Computed values

crystal; space group; system; method; remark; result; measured
beta-Cr2N; P-31m; -1.6% uniaxial strain along [0001]; DFT-PBEsol; -; "electronic density of states near the Fermi level (within about 0.2 eV) 0.998 states/eV per atom; energy difference ΔE with respect to the unstrained lattice 1.897 meV per atom; σ (uniaxial, tension positive) -4.208 GPa"; -
cubic indium monoiodide (InI); Fm-3m, No. 225; -; DFT-PBEsol; -; atomic volume 39.3 Å³ per atom; InI (Cmcm): volume 37.35 Å³/atom (diffraction)
monoclinic ordered Mg0.75Zn0.25Se0.75Te0.25; Pm, No. 6; -; DFT-HSE06; -; theoretical electronic band gap 2.86 eV; -
monoclinic Al8C2S7O; Cm, No. 8; -0.75% biaxial strain in the (010) plane; DFT-r2SCAN; -; electron effective mass 0.34 m₀; -
Au2In2Sb; P3m1; at 3 GPa; DFT-HSE06; -; electronic density of states near the Fermi level (within about 0.2 eV) 0.319 states/eV per atom; -
Cd3Hg3Se5Te; P3m1; -; Stillinger-Weber (force field); -; "C44 20.54 GPa; νH 0.305; polycrystalline P-wave velocity 3.365 km s⁻¹; S-wave velocity of the polycrystalline material 1.783 km s⁻¹; elastic-constant Debye temperature TD 193.6 K"; -
MgHgMn2Te4; R3m; -; DFT-PBEsol; not the ground state; "modulus of rigidity (Hill average) 11.51 GPa; VRH-averaged elastic modulus E 31.51 GPa; C11 59.62 GPa; C12 33.48 GPa; C13 28.81 GPa; C33 59.56 GPa"; -
PdNiAu6; I4/mmm; +2% biaxial strain in the (001) plane; EAM (force field); -; atomic volume 16.1 Å³ per atom; -
Au2InBi; P4/mmm; -0.75% uniaxial strain along [100]; DFT-r2SCAN; -; atomic volume 24.4 Å³ per atom; -
wurtzite zinc monosulfide; P6_3mc, No. 186; +1.5% biaxial strain in the (11-20) plane; DFT-PBEsol; -; "orientationally averaged effective hole mass (harmonic average) 0.435 m₀; energy difference ΔE with respect to the unstrained lattice 3.341 meV per atom; average of the two in-plane principal stresses (tension taken as positive) 2.099 GPa"; unstrained ZnS (P63mc): hole mass 0.49 m_e (in the basal plane, top)
hexagonal SrHOCl; P6_3mc, No. 186; +2.25% biaxial strain in the (11-20) plane; MS-PBEl; doubtful; orientationally averaged effective hole mass (harmonic average) 2.263 m₀; -
tetragonal AgTl5; P4/mmm, No. 123; -; DFT-PBEsol; doubtful; unit cell dimension c 13.44 angstrom; -
Rb2K2AgAuP2; Pm; +1.5% biaxial strain in the (010) plane, other dimensions held; WC; -; theoretical smallest valence-to-conduction band gap at the same k-point 1.059 eV; -
monoclinic KH2PO3S; Cm, No. 8; +1% biaxial strain in the (001) plane; DFT-PBEsol; without LO-TO splitting; top zone-centre optical mode 2328 cm-1; -
monoclinic Au2Co2TeO6; C2/m, No. 12; +3% biaxial strain in the (010) plane; PBEsol+DMFT; -; "largest lasting magnetic moment of any d shell in the paramagnetic regime 2.879 Bohr magnetons; maximum short-time (τ = 0) d-shell moment 2.903 Bohr magnetons"; -
monoclinic CoIr2Ge4; C2/m, No. 12; -; DFT-r2SCAN; -; atomic volume 15.2 Å³ per atom; -
trigonal B4P2BiSb; P3m1, No. 156; -; DFT-PBEsol; -; "589 nm reflectivity 33.28 %; real refractive index (589 nm) 3.718; extinction coefficient k at 589 nm 0.175; real refractive index (193 nm) 1.641; extinction coefficient k at 193 nm 3.224"; -
trigonal VTi2Si3C6; P3m1, No. 156; at 8 GPa; HSE12s; -; theoretical electronic band gap 0.00 eV; -
hexagonal Ti3GeN2; P6_3/mmc, No. 194; -0.75% biaxial strain in the (11-20) plane; DFT-r2SCAN; -; ε⊥ (normal to the (11-20) plane) 0.557 %; -
triclinic C4H8N10O8; P-1, No. 2; -1.6% biaxial strain in the (010) plane; r²SCAN+rVV10; doubtful; orientationally averaged effective hole mass (harmonic average) 4.905 m₀; -
trigonal CoPdAu2In; P3m1, No. 156; -1% uniaxial strain along [0001]; PET-OMat-S (machine-learned potential); -; "energy difference ΔE with respect to the unstrained lattice 0.713 meV per atom; σ (uniaxial, tension positive) -1.313 GPa"; -
monoclinic Cs2BiSbO4; C2, No. 5; -; DFT-r2SCAN; without LO-TO splitting; top zone-centre optical mode 614 cm-1; -
monoclinic BaVMnP2; C2, No. 5; -; DFT-PBEsol; -; atomic volume 18.5 Å³ per atom; -
rhombohedral Lu2YAlO6; R-3, No. 148; -; DFT-r2SCAN; -; electron effective mass 0.48 m₀; -
Sc4CuZnGa2; R-3m; -; DFT-r2SCAN; -; "a 4.691 angstrom; unit cell dimension c 22.99 angstrom; mass density 5.096 g cm⁻³; average nearest-neighbor distance 2.847 angstrom"; -
orthorhombic Ti3CoPd2Ge3; Amm2, No. 38; +1% biaxial strain in the (001) plane, other dimensions held; DFT (LDA); -; electronic density of states near the Fermi level (within about 0.2 eV) 0.842 states/eV per atom; -
cubic RhCoHgAl; F-43m, No. 216; on the lattice of RhCoZnAl; MACE-MPA-0 (machine-learned potential); -; bulk modulus K 356 GPa; -
hexagonal Y2CN2O2; P6_3/mmc, No. 194; -; MS2; -; atomic volume 13.9 Å³ per atom; -
monoclinic Hf3Nb2C4; C2/m, No. 12; -; DFT-PBEsol; -; atomic volume 13.0 Å³ per atom; -
rhombohedral InGa2Al3Sb6; R3, No. 146; -; PET-MAD-S 1.6+D3(BJ) (machine-learned potential); -; formation energy from the elements -0.20 eV atom⁻¹; -
rhombohedral BaNi3; R-3m, No. 166; +1.5% biaxial strain in the (0001) plane; DFT-r2SCAN; -; "a 4.147 angstrom; unit cell dimension c 15.85 angstrom; mass density 6.616 g cm⁻³; average nearest-neighbor distance 2.513 angstrom; distance from nickel to the closest atom in its first coordination shell 2.403 angstrom; first-shell Ni bond distance (max.) 2.429 angstrom"; -
VNi7Ge2; I4/mmm; at 6 GPa; TASK; -; electronic density of states near the Fermi level (within about 0.2 eV) 0.406 states/eV per atom; -